DFT results

BaIrAsF in P4/nmm, tetragonal was studied in r2SCAN, where its unscreened free-electron (Drude) plasma energy equals 3.03 eV, its unscreened plasma energy (minimum over polarisation directions) equals 0.26 eV, its lowest bulk plasmon energy equals 11.74 eV, its interband absorption onset energy equals 0.38 eV, its solar energy absorption of an opaque layer equals 67 % and its visible light transmittance of a 10 nm film equals 49 %. Within r2SCAN, Nb3RhN in Cmcm, orthorhombic is found to have an unscreened free-electron (Drude) plasma energy of 3.67 eV, an unscreened plasma energy (minimum over polarisation directions) of 3.22 eV, a lowest bulk plasmon energy of 15.49 eV, a LSPR quality factor −ε′/ε″ (λ = 633 nm) of 0.01, a solar energy absorption of an opaque layer of 38 % and a visible light transmittance of a 10 nm film of 17 %. Within r2SCAN, Ca3Zn2 in Immm, orthorhombic is found to have an unscreened free-electron (Drude) plasma energy of 4.25 eV, an unscreened plasma energy (minimum over polarisation directions) of 2.30 eV, a lowest bulk plasmon energy of 10.46 eV, a LSPR quality factor −ε′/ε″ (λ = 633 nm) of 1.4, a solar energy absorption of an opaque layer of 28 % and a visible light transmittance of a 10 nm film of 46 %. ScHfZnGa in P4mm was studied in r2SCAN, where its unscreened free-electron (Drude) plasma energy equals 2.46 eV, its unscreened plasma energy (minimum over polarisation directions) equals 2.13 eV, its lowest bulk plasmon energy equals 15.09 eV, its LSPR quality factor −ε′/ε″ (λ = 633 nm) equals 0.06, its solar energy absorption of an opaque layer equals 43 % and its visible light transmittance of a 10 nm film equals 18 %. Within r2SCAN, Zn6Ga2Al in P-1 is found to have an unscreened free-electron (Drude) plasma energy of 9.77 eV, an unscreened plasma energy (minimum over polarisation directions) of 8.74 eV, a lowest bulk plasmon energy of 13.27 eV, a LSPR quality factor −ε′/ε″ (λ = 633 nm) of 1.3, a solar energy absorption of an opaque layer of 13 % and a visible light transmittance of a 10 nm film of 10 %. Within r2SCAN, YMg7Ag5 in Imm2, orthorhombic is found to have an unscreened free-electron (Drude) plasma energy of 4.35 eV, an unscreened plasma energy (minimum over polarisation directions) of 4.27 eV, a lowest bulk plasmon energy of 9.27 eV, a LSPR quality factor −ε′/ε″ (λ = 633 nm) of 1.5, a solar energy absorption of an opaque layer of 23 % and a visible light transmittance of a 10 nm film of 39 %. U3Fe2Si7 in Cmmm was studied in r2SCAN, where its unscreened free-electron (Drude) plasma energy equals 1.61 eV, its unscreened plasma energy (minimum over polarisation directions) equals 1.15 eV, its lowest bulk plasmon energy equals 17.60 eV, its solar energy absorption of an opaque layer equals 46 %, its visible light transmittance of a 10 nm film equals 20 % and its spectral extent of optical hyperbolicity equals 0.00 eV. Within r2SCAN, Sc5PdAu4 in P4/mmm is found to have an unscreened free-electron (Drude) plasma energy of 5.48 eV, an unscreened plasma energy (minimum over polarisation directions) of 4.97 eV, a lowest bulk plasmon energy of 11.89 eV, a LSPR quality factor −ε′/ε″ (λ = 633 nm) of 0.71, a solar energy absorption of an opaque layer of 39 % and a visible light transmittance of a 10 nm film of 63 %. Within r2SCAN, LaYRu in P-62m, hexagonal is found to have an unscreened free-electron (Drude) plasma energy of 2.50 eV, a lowest bulk plasmon energy of 9.98 eV, a LSPR quality factor −ε′/ε″ (λ = 633 nm) of 0.09, a solar energy absorption of an opaque layer of 40 %, a visible light transmittance of a 10 nm film of 18 % and a spectral extent of optical hyperbolicity of 0.00 eV. Within r2SCAN, Au2GeSb in R-3m, rhombohedral is found to have an unscreened free-electron (Drude) plasma energy of 8.97 eV, an unscreened plasma energy (minimum over polarisation directions) of 8.44 eV, a lowest bulk plasmon energy of 10.17 eV, a LSPR quality factor −ε′/ε″ (λ = 633 nm) of 1.2, a solar energy absorption of an opaque layer of 16 % and a visible light transmittance of a 10 nm film of 15 %. ScCo2B6 in Immm, orthorhombic was studied in r2SCAN, where its unscreened free-electron (Drude) plasma energy equals 2.88 eV, its unscreened plasma energy (minimum over polarisation directions) equals 1.93 eV, its lowest bulk plasmon energy equals 22.72 eV, its solar energy absorption of an opaque layer equals 50 %, its visible light transmittance of a 10 nm film equals 28 % and its spectral extent of optical hyperbolicity equals 0.01 eV. Within r2SCAN, BaPd2GaSb in P4/nmm, tetragonal is found to have an unscreened free-electron (Drude) plasma energy of 3.92 eV, an unscreened plasma energy (minimum over polarisation directions) of 3.75 eV, a lowest bulk plasmon energy of 12.04 eV, a LSPR quality factor −ε′/ε″ (λ = 633 nm) of 0.74, a solar energy absorption of an opaque layer of 41 % and a visible light transmittance of a 10 nm film of 48 %. HfRhIrIn in F-43m, cubic was studied in r2SCAN, where its unscreened free-electron (Drude) plasma energy equals 4.49 eV, its lowest bulk plasmon energy equals 14.27 eV, its solar energy absorption of an opaque layer equals 50 %, its visible light transmittance of a 10 nm film equals 34 % and its average interband contribution to Im(ε) in the 800–2500 nm range equals 22. Within r2SCAN, TaNbRhCu in Pmmm, orthorhombic is found to have an unscreened free-electron (Drude) plasma energy of 6.28 eV, an unscreened plasma energy (minimum over polarisation directions) of 6.10 eV, a lowest bulk plasmon energy of 14.82 eV, a LSPR quality factor −ε′/ε″ (λ = 633 nm) of 0.61, a solar energy absorption of an opaque layer of 32 % and a visible light transmittance of a 10 nm film of 22 %. ScAg3Au in Cm, monoclinic was studied in r2SCAN, where its unscreened free-electron (Drude) plasma energy equals 4.37 eV, its lowest bulk plasmon energy equals 9.17 eV, its LSPR quality factor −ε′/ε″ (λ = 633 nm) equals 0.27, its solar energy absorption of an opaque layer equals 42 %, its visible light transmittance of a 10 nm film equals 24 % and its spectral extent of optical hyperbolicity equals 0.00 eV. Within r2SCAN, Zr4PdC2 in Cmcm is found to have an unscreened free-electron (Drude) plasma energy of 2.93 eV, an unscreened plasma energy (minimum over polarisation directions) of 1.62 eV, a lowest bulk plasmon energy of 15.51 eV, a solar energy absorption of an opaque layer of 47 %, a visible light transmittance of a 10 nm film of 35 % and a spectral extent of optical hyperbolicity of 0.00 eV. Within r2SCAN, BaCa4Zn in P4/mmm, tetragonal is found to have an unscreened free-electron (Drude) plasma energy of 3.02 eV, an unscreened plasma energy (minimum over polarisation directions) of 1.79 eV, a lowest bulk plasmon energy of 8.38 eV, a LSPR quality factor −ε′/ε″ (λ = 633 nm) of 1.2, a solar energy absorption of an opaque layer of 35 % and a visible light transmittance of a 10 nm film of 54 %. Ti4NbN4 in I4/m, tetragonal was studied in r2SCAN, where its unscreened free-electron (Drude) plasma energy equals 3.74 eV, its unscreened plasma energy (minimum over polarisation directions) equals 2.78 eV, its lowest bulk plasmon energy equals 15.91 eV, its LSPR quality factor −ε′/ε″ (λ = 633 nm) equals 0.32, its solar energy absorption of an opaque layer equals 37 % and its visible light transmittance of a 10 nm film equals 20 %. Within r2SCAN, Rh3IrAl4 in Pmmm is found to have an unscreened free-electron (Drude) plasma energy of 4.63 eV, an unscreened plasma energy (minimum over polarisation directions) of 4.49 eV, a lowest bulk plasmon energy of 20.10 eV, a solar energy absorption of an opaque layer of 48 %, a visible light transmittance of a 10 nm film of 33 % and a spectral extent of optical hyperbolicity of 0.00 eV. In the lab, TiSe2 (P-3m1) shows a plasma energy of 0.992 eV (single crystal, in the basal plane, 300 K, Drude-Lorentz fit to infrared reflectance). Within r2SCAN+rVV10, titanium diselenide in R-3m, rhombohedral is found to have an unscreened free-electron (Drude) plasma energy of 1.80 eV, an unscreened plasma energy (minimum over polarisation directions) of 0.62 eV, a lowest bulk plasmon energy of 6.83 eV, a LSPR quality factor −ε′/ε″ (λ = 633 nm) of 0.11, a solar energy absorption of an opaque layer of 59 % and a visible light transmittance of a 10 nm film of 59 %. BaRh2P4 in I4/mmm, tetragonal was studied in r2SCAN, where its unscreened free-electron (Drude) plasma energy equals 4.21 eV, its unscreened plasma energy (minimum over polarisation directions) equals 3.45 eV, its lowest bulk plasmon energy equals 14.48 eV, its solar energy absorption of an opaque layer equals 49 %, its visible light transmittance of a 10 nm film equals 38 % and its spectral extent of optical hyperbolicity equals 0.00 eV. Within r2SCAN, MgRhPtIn in F-43m is found to have an unscreened free-electron (Drude) plasma energy of 5.47 eV, a lowest bulk plasmon energy of 14.89 eV, a LSPR quality factor −ε′/ε″ (λ = 633 nm) of 0.29, a solar energy absorption of an opaque layer of 41 %, a visible light transmittance of a 10 nm film of 37 % and an average interband contribution to Im(ε) in the 800–2500 nm range of 23. Within r2SCAN, Y2Co3Ni in R-3m, rhombohedral is found to have an unscreened free-electron (Drude) plasma energy of 2.84 eV, an unscreened plasma energy (minimum over polarisation directions) of 2.50 eV, a lowest bulk plasmon energy of 13.87 eV, a LSPR quality factor −ε′/ε″ (λ = 633 nm) of 0.09, a solar energy absorption of an opaque layer of 40 % and a visible light transmittance of a 10 nm film of 22 %. Within r2SCAN, La3Ag2Au9 in Immm, orthorhombic is found to have an unscreened free-electron (Drude) plasma energy of 3.72 eV, an unscreened plasma energy (minimum over polarisation directions) of 2.96 eV, a lowest bulk plasmon energy of 22.86 eV, a LSPR quality factor −ε′/ε″ (λ = 633 nm) of 0.53, a solar energy absorption of an opaque layer of 39 % and a visible light transmittance of a 10 nm film of 38 %.